r²SCAN+rVV10 predicts that RhBi$_3$Te (P2$_1$/m, monoclinic) has a states at Fermi level with spin-orbit coupling of 0.50 per eV per atom.

r²SCAN gives CaZn$_2$Si$_2$O$_7$·H$_2$O (Aea2, orthorhombic) a shear modulus of 42.4 GPa, a Young's modulus of 112 GPa, a Poisson ratio of 0.32, a density of 3.53 g/cm³, a hydrostatic bulk modulus of 101 GPa and a universal anisotropy index of 0.06. In experiments on CaZn2Si2O7(H2O) (junitoite), the density is 3.5 g/cm³.

r²SCAN gives Ba$_3$Pd$_4$Ge$_4$ (Immm, orthorhombic) a reflectance (450 nm) of 31 %, a reflectance (550 nm) of 52 %, a reflectance (633 nm) of 57 % and a reflectance (650 nm) of 57 %.

r²SCAN predicts that NbNiIr (P6$_3$/mmc, hexagonal) has a nearest neighbours (Nb–Ni) of 2.45 Å and a nearest neighbours (Ir–Ir) of 2.69 Å.

r²SCAN gives Ba$_2$SrAg$_3$O$_6$ (P4/mmm, tetragonal) a bulk modulus of 81 GPa.

r²SCAN gives K$_2$MgHgF$_6$ (Fm$\bar{3}$m, cubic) an electrons per atom (filled shells, K 3p) of 6.0, a band centre from the valence band top (filled shells, K 3p) of -10.74 eV, an electrons per atom (filled shells, Hg 5d) of 9.9, a band centre from the valence band top (filled shells, Hg 5d) of -3.47 eV, an electrons per atom (filled shells, F 2p) of 5.8 and a band centre from the valence band top (filled shells, F 2p) of -1.98 eV.

r²SCAN+U gives BaInNpBr6 (P-31c) a field gradient Vzz (Ba) of 5.31 ×10²¹ V/m², a field gradient's asymmetry (Ba) of 0.00, a quadrupole coupling size (Ba) of 30.3 MHz, a highest NQR line (Ba) of 15.2 MHz, a field gradient Vzz (In) of 1.20 ×10²¹ V/m² and a field gradient's asymmetry (In) of 0.00.

r²SCAN+U+rVV10 gives InVF$_3$ (C2/m, monoclinic) a nearest neighbours (V–F) of 2.01 Å and a nearest neighbours (In–F) of 2.19 Å.

r²SCAN+rVV10 predicts that SbOF$_3$ (P4$_2$/mnm, tetragonal) has a quadrupole coupling size (O) of 11.2 MHz and a highest NQR line (O) of 3.37 MHz.

HSE06 gives Nd3Au3Bi4 (I-43d) (remark: 4f levels left out) a theoretical least direct gap of 0.81 eV.

r²SCAN+rVV10 predicts that Ba$_3$YInS$_6$ (R$\bar{3}$c, rhombohedral) has an electron mass (in the ab plane) of 1.2 m_e and an electron mass (along c) of 0.40 m_e.

r²SCAN gives YFeSn$_2$ (P$\bar{1}$, triclinic) an elastic constant (C24) of -7.1 GPa, an elastic constant (C25) of -1.5 GPa, an elastic constant (C26) of 2.0 GPa, an elastic constant (C34) of 12.8 GPa, an elastic constant (C35) of 0.5 GPa and an elastic constant (C36) of 0.5 GPa.

r²SCAN gives PdCuIn$_4$ (I422, tetragonal) a states at the Fermi level per eV per atom of its element (Pd 4d) of 0.20, a states at the Fermi level per eV per atom of its element (Cu 3d) of 0.093, a states at the Fermi level per eV per atom of its element (In 5s) of 0.11 and a states at the Fermi level per eV per atom of its element (In 5p) of 0.34.

r²SCAN predicts that HgAuO$_2$ (P$\bar{1}$, triclinic) has an energy above hull of 55 meV/atom, a cohesive energy of 2.64 eV/atom, a density of 11.82 g/cm³ and a formation energy with spin-orbit coupling of -0.256 eV/atom.

r²SCAN+U predicts that Li2NiMnTi2O8 (C2/m) has a magnetic moment of 0.00 μB/atom.

r²SCAN gives TiTaNb2Mo (P21/m) a shear modulus of 62.1 GPa, a Young's modulus of 167 GPa, a Poisson ratio of 0.35, a density of 9.85 g/cm³, a hydrostatic bulk modulus of 184 GPa and a universal anisotropy index of 0.14.

r²SCAN+rVV10 gives Ba$_2$SnBr (C2/m, monoclinic) an electrons per atom (filled shells, Ba 5p) of 5.9, a band centre from the Fermi level (filled shells, Ba 5p) of -14.62 eV, an electrons per atom (filled shells, Sn 5s) of 1.7, a band centre from the Fermi level (filled shells, Sn 5s) of -6.82 eV, an electrons per atom (filled shells, Sn 5p) of 4.0 and a band centre from the Fermi level (filled shells, Sn 5p) of -1.42 eV.

r²SCAN predicts that RaMn$_2$P$_2$ (I4/mmm, tetragonal) has a distance to the next valence band of its spin of 0.00 eV.

r²SCAN gives K$_2$CrH$_5$ (P4/mmm, tetragonal) a mean Bader basin volume (K) of 21.3 Å³, a mean Bader basin volume (Cr) of 11.2 Å³ and a mean Bader basin volume (H) of 12.4 Å³.

r²SCAN+U+rVV10 predicts that Rb$_2$CuBrCl$_3$ (Aea2, orthorhombic) has an other spins edge below the valence band top of 0.43 eV and an other spins edge above the conduction band bottom of 3.38 eV.

r²SCAN predicts that Mn$_3$Sb$_2$ (R$\bar{3}$m, rhombohedral) has a volume of 19.5 Å³/atom.

HSE06 predicts that GeAs$_4$Se$_7$ (P$\bar{3}$m1, trigonal) has a theoretical least direct gap of 0.74 eV and a theoretical band gap with spin-orbit coupling of 0.69 eV.

r²SCAN+rVV10 gives FrHgSbTe$_3$ (P2$_1$/m, monoclinic) a band centre from the valence band top (filled shells, Te 5s) of -10.58 eV, an electrons per atom (filled shells, Te 5p) of 4.6 and a band centre from the valence band top (filled shells, Te 5p) of -1.83 eV.

r²SCAN predicts that La3Mg2Co2 (C2/m) has a mean Bader charge (La) of 0.92 e, a mean Bader charge (Mg) of -0.14 e and a mean Bader charge (Co) of -1.24 e.

r²SCAN predicts that Mg$_4$PtAu$_3$ (P4/mmm, tetragonal) has a resistivity times mean free path along worst axis of 13.2 ×10⁻¹⁶ Ω m².

r²SCAN predicts that VMnCoSi (F-43m) has a bulk modulus of 227 GPa.

r²SCAN shifted to the HSE06 gap gives K$_2$Te$_2$O$_7$ (Imma, orthorhombic) a theoretical onset above band gap of 0.78 eV, an onset of direct absorption at 10 per μm of 3.85 eV, a direct absorption at 589 nm of 0.00 per μm and an efficiency of an ideal solar cell 0.5 μm thick by direct absorption of 3.8 %.

HSE06 predicts that BaCuMnSe$_3$ (Cmcm, orthorhombic) has a theoretical band gap of 0.00 eV.

r²SCAN gives TlEu(SO$_4$)$_2$ (P2/c, monoclinic) an electron mass (along b) of 26 m_e.

r²SCAN gives CaScIn (P6$_3$/mmc, hexagonal) an absorption of a small sphere in water (400 to 700 nm) of 23 μm²/μm³ and an absorption of a small sphere in water (700 to 1350 nm) of 4.3 μm²/μm³.

HSE06 predicts that Zn$_4$B$_6$O$_{12}$Se (I$\bar{4}$3m, cubic) has a theoretical band gap of 6.20 eV. Experimentally, it has a band gap of 4.42 eV (optical).

r²SCAN+rVV10 predicts that CsLiCrTe3 (P21/m) has a magnetisation of 0.17 T and a spin polarisation at Fermi level of 33 %.